First-principles data

When C15H16O4S (P-1) is calculated with r2SCAN+rVV10, the valence-band separation E_v1 − E_v2 is 0.18 eV.
We ran DFT-r2SCAN on Al2NbTi5 (I4/mmm) and found that its compression modulus is 120 GPa.
When Cl6GaInTl2 (R-3) is calculated with r2SCAN+rVV10, the energy above the ground-state hull is 68 meV per atom, the atomisation energy per atom is 3.06 eV atom⁻¹, the crystallographic density D_x is 4.71 g/cm^3 and the SOC-corrected formation energy is -1.194 eV atom⁻¹.
When AuGeLi2 (F-43m) is calculated with DFT-r2SCAN, the volume is 14.7 Å3/atom. Experiment gives AuGeLi2 (F-43m) a volume of 14.68 Å³/atom (diffraction).
We ran DFT-r2SCAN on Ba2In4PdPt (Amm2) and found that its elastic modulus c44 is 22.2 GPa, its elastic modulus c55 is 20.3 GPa and its elastic modulus c66 is 43.3 GPa.
When Ag2Al2SeTe3 (C2) is calculated with r2SCAN+rVV10, the compression modulus is 52 GPa.
We ran DFT-r2SCAN on Y3MgAl8 (R3m) and found that its density of states at the Fermi energy is 0.61 per eV per atom.
When Br3IRb2 (P4_2/nmc) is calculated with r2SCAN with spin–orbit coupling, the spin splitting ΔE_VB is 0.00 meV, the valence-band linear Rashba/Dresselhaus spin-splitting coefficient is 0.00 eV Å, the conduction-band spin splitting Δ_c is 0.00 meV and the CB spin-splitting coefficient α is 0.00 eV Å.